1. AlB2-type NbB2 [P6/mmm, No. 191]: RPBE density of states within about 0.2 eV of the Fermi level 0.333 states/eV per atom, mean Fermi velocity 8.302 10⁵ m/s
2. GaInCu2O4 [R-3m, No. 166], on the lattice of Cu2InAlO4: PBEsol computed smallest direct gap 1.125 eV
3. Au: EAM (force field) volume 17 Å³/atom; vs experiment: volume 16.88 Å³/atom (293 K, diffraction)
4. B1 RbF: PBEsol lattice constant a 5.609 Å, density 3.932 g/cm³, mean distance to the nearest neighbour 2.804 Å, mean distance from F to its 6 nearest neighbours 2.804 Å; vs experiment: a = 5.64 Å (298 K), density 3.8665 g/cm³ (NaCl structure)
5. YGaN2 [P3m1], -1% biaxial strain in the (0001) plane: HSE06@PBE computed band gap 2.1 eV
6. rock-salt SrS [Fm-3m, No. 225], +1.2% uniaxial strain along [111]: PET-OMAD-S (machine-learned potential) volume 27 Å³/atom; vs experiment: unstrained SrS (Fm-3m): volume 27.27 Å³/atom (diffraction)
7. GaB2P3 [I-4m2]: PET-MAD-S 1.6 (machine-learned potential) bulk modulus 135 GPa
8. Ti2ZrN3 [I4/mmm, No. 139]: PBEsol density of states within about 0.2 eV of the Fermi level 0.372 states/eV per atom, Drude plasma energy (mean over directions) 6.638 eV, Drude plasma energy (in the basal plane) 7.549 eV, Drude plasma energy (along c) 4.269 eV, resistivity times mean free path, ρλ (mean over directions) 7.856 10⁻¹⁶ Ω m², resistivity times mean free path, ρλ (in the basal plane) 6.305 10⁻¹⁶ Ω m²
9. B1 RbI: PBE0@PBE computed band gap 5.6 eV; vs experiment: band gap 6.1 eV (rocksalt)
10. VSe [P63/mmc]: r²SCAN (remark: not the ground state) net moment 1.5 μB/atom
11. SrZn2Sb2 [P-3m1]: PET-MAD-S 1.6 (machine-learned potential) energy of formation -0.6 eV/atom
12. rock-salt CaS [Fm-3m, No. 225], +2% uniaxial strain along [001], other dimensions held: PBE+D4 (remark: doubtful) mean electron mass 0.42 m_e
13. Al2PAs [P-4m2, No. 115], -1% biaxial strain in the (001) plane: PBE+D3(BJ) hole mass (harmonic mean over directions) 0.293 m_e, energy relative to the unstrained cell 1.640 meV/atom, mean in-plane stress, positive in tension -1.224 GPa
14. Mo2WRu [Fm-3m, No. 225], on the lattice of TaWMo2: PBEsol mean distance to the nearest neighbour 2.743 Å, mean distance from the Ru site to its 8 nearest neighbours 2.743 Å
15. AlInCu2O4 [R-3m, No. 166]: LDA volume 12 Å³/atom
16. defect chalcopyrite Ga2CdS4 [I-4, No. 82]: PBEsol (remark: without LO-TO splitting) top optical phonon 359 cm-1; vs experiment: highest zone-centre phonon 363 cm⁻¹ (single crystal, room-temperature Raman)
17. Ru3Pt [Pmmm, No. 47], on the lattice of PtCu3: r²SCAN density of states within about 0.2 eV of the Fermi level 0.873 states/eV per atom, mean Fermi velocity 5.517 10⁵ m/s, Drude plasma energy (mean over directions) 9.018 eV, resistivity times mean free path, ρλ (mean over directions) 4.400 10⁻¹⁶ Ω m²
18. K [Im-3m, No. 229]: MACE-MPA-0 (machine-learned potential) volume 75 Å³/atom; vs experiment: volume 75.62 Å³/atom (diffraction)
19. SrPd2Si2 [I4/mmm]: PBEsol lattice constant a 4.267 Å, lattice constant c 9.952 Å, density 6.536 g/cm³, mean distance to the nearest neighbour 2.624 Å; vs experiment: a = 4.31 Å
20. WVCS [R3m, No. 160]: PBEsol elastic constant C13 181.8 GPa, elastic constant C33 358.0 GPa, elastic constant C44 69.45 GPa, Drude plasma energy (mean over directions) 5.468 eV, Drude plasma energy (in the basal plane) 5.292 eV, Drude plasma energy (along c) 5.805 eV
21. Cu2La [P6/mmm, No. 191], at 5 GPa: PBEsol volume 19 Å³/atom; vs experiment: Cu2La (P6/mmm) at ambient pressure: volume 20.81 Å³/atom (diffraction)
22. cubic perovskite CdCsF3 [Pm-3m, No. 221], +2% biaxial strain in the (001) plane: PBEsol (remark: doubtful) hole mass (harmonic mean over directions) 0.938 m_e
23. BAl2P2As [I-4m2, No. 119]: PBEsol elastic constant C13 68.40 GPa, elastic constant C33 183.8 GPa, elastic constant C44 60.06 GPa, Poisson's ratio (Hill average) 0.269, Vickers hardness (empirical estimate) 8.042 GPa, longitudinal speed of sound in a polycrystal 7.366 km/s
24. AuLi3 [Fm-3m, No. 225]: PBEsol (remark: without LO-TO splitting) top optical phonon 378 cm-1
25. LiLaGe [P6_3mc, No. 186]: PET-OMAD-S (machine-learned potential) volume 22 Å³/atom
26. LiHF2 [R-3m, No. 166]: PBEsol energy of formation -2.4 eV/atom; vs experiment: formation enthalpy -942.5 kJ/mol (298.15 K, National Bureau of Standards evaluation of thermochemical data)
27. TiZrN [Pmn2_1, No. 31]: PBEsol density of states within about 0.2 eV of the Fermi level 0.503 states/eV per atom, shear modulus (Hill average) 105.1 GPa, Young's modulus (Hill average) 267.8 GPa, Drude plasma energy (mean over directions) 3.700 eV, resistivity times mean free path, ρλ (mean over directions) 14.01 10⁻¹⁶ Ω m², Poisson's ratio (Hill average) 0.274
28. AuZnAs [F-43m]: PET-OMat-S (machine-learned potential) (remark: without LO-TO splitting) top optical phonon 89 cm-1
29. tetragonal Pt2Si, at 3 GPa: SevenNet-l3i5 (machine-learned potential) (remark: doubtful: this method may have relaxed the cell to another structure than the given one) volume 16 Å³/atom; vs experiment: Pt2Si (I4/mmm) at ambient pressure: volume 15.49 Å³/atom (diffraction)
30. GaAl2N3 [P3m1], -1% biaxial strain in the (0001) plane: PBEsol volume 11 Å³/atom
31. monoclinic ZrO2: PBEsol volume 12 Å³/atom; vs experiment: volume 11.74 Å³/atom (diffraction)
32. CdZn3Se4 [Cm, No. 8]: PBE0@PBE computed band gap 2.8 eV; vs experiment: CdZn3Se4 (alloy, F-43m): band gap 2.46 eV (film, 15 K, photoluminescence)